When Al2NbTi3N2 (P3m1) is calculated with r²SCAN, the phonon-limited basal-plane resistivity at 300 K is 20.49 uOhm cm, the phonon-induced electrical resistivity in the c direction at 300 K is 73.87 uOhm cm, the electron-phonon coupling constant λ is 0.328 and the electron MFP at 300 K is 6.083 nm. We ran rVV10 on W2NbS4Te2 (Cm) (external pressure of 1.5 GPa) (remark: without LO-TO splitting) and found that its maximum zone-center phonon frequency (no LO-TO splitting) is 376 cm^-1. We ran PBEsol on YScGe2O7 (C2) and found that its conduction-band effective mass is 0.47 m_0. We ran r²SCAN on Mn2V (I4/mmm) and found that its formation energy is 0.13 eV/atom. We ran PBEsol on BaAg2Pb2 (I4/mmm) and found that its mean density of states in a window of roughly ±0.2 eV centred on EF is 0.376 states/eV per atom. We ran r²SCAN on TiSi5C6 (P3m1) and found that its calculated band gap is 1.25 eV. When NiRhP (F-43m) is calculated with r²SCAN, the formation energy is -0.67 eV/atom. We ran LDA on TiHfTaGe6 (P2) and found that its mean density of states in a window of roughly ±0.4 eV centred on EF is 0.335 states/eV per atom. We ran HSEsol on HfZr2WN4 (Pmm2) and found that its mean density of states in a window of roughly ±0.2 eV centred on EF is 0.272 states/eV per atom. We ran HSE06 on KYIn2Cl6 (R3) and found that its formation energy is -1.80 eV/atom. When HfPtNiZn (F-43m) (-1% biaxial strain in the (111) plane) is calculated with MS-B86bl, the calculated band gap is 0.00 eV. When Be3MgP2N6 (P1) is calculated with LDA, the formation energy is -1.25 eV/atom. When Mo2Ti (Fd-3m) is calculated with HSE06, the mean density of states in a window of roughly ±0.2 eV centred on EF is 0.374 states/eV per atom. When NbZrSiC (P-6m2) is calculated with PBEsol, the ρ(300 K) is 35.5 uOhm cm. We ran r²SCAN on ordered MgS0.25Te0.75 (P3m1) and found that its volume is 30.8 Å³ per atom. When NbLi3O4 (Imm2) is calculated with r²SCAN, the formation energy is -2.37 eV/atom. When NbWSe2Te2 (P-6m2) is calculated with r2SCAN+rVV10 (remark: without LO-TO splitting), the maximum zone-center phonon frequency (no LO-TO splitting) is 289 cm^-1. When ordered Cs0.25Rb0.25K0.5CdAs (C2/m) is calculated with PBEsol, the crystallographic density Dx is 4.662 g cm⁻³, the average nearest-neighbor distance is 2.964 Å, the lattice parameter a is 22.45 Å, the unit-cell edge length b is 4.530 Å, the c lattice constant is 7.809 Å and the interaxial angle β in the conventional cell is 110.2 °. We ran r²SCAN on TiRu4Zn2Ge (P4/mmm) and found that its crystallographic density Dx is 10.02 g cm⁻³, its average nearest-neighbor distance is 2.589 Å, its lattice parameter a is 4.242 Å, its c lattice constant is 6.039 Å and its mean bond length between the Ti site and its 14 nearest neighbours is 2.793 Å. When rutile VO2 (P42/mnm) (-1% uniaxial strain along [110]) is calculated with PBEsol, the volume is 9.5 Å³ per atom. Measurements on unstrained VO2 (P42/mnm) find a volume of 9.77 Å³/atom (diffraction). When Ag3NaCl3Br (P4/mmm) is calculated with r²SCAN, the crystallographic density Dx is 4.968 g cm⁻³, the average nearest-neighbor distance is 2.797 Å, the lattice parameter a is 5.595 Å, the c lattice constant is 5.690 Å, the average distance from Na to its 6 nearest neighbors is 2.813 Å and the average distance from Ag to its 6 nearest neighbors is 2.813 Å. We ran PBEsol on ordered CdS0.75Se0.25 (I4/mmm) and found that its lowest zone-centre optic mode frequency (negative when imaginary) is 48.38 cm^-1. When PtNiSi (P4/nmm) is calculated with HSE06, the volume is 12.5 Å³ per atom. We ran r2SCAN+D3(BJ)-ATM on AsBi3P2 (Cm) and found that its calculated band gap is 0.39 eV.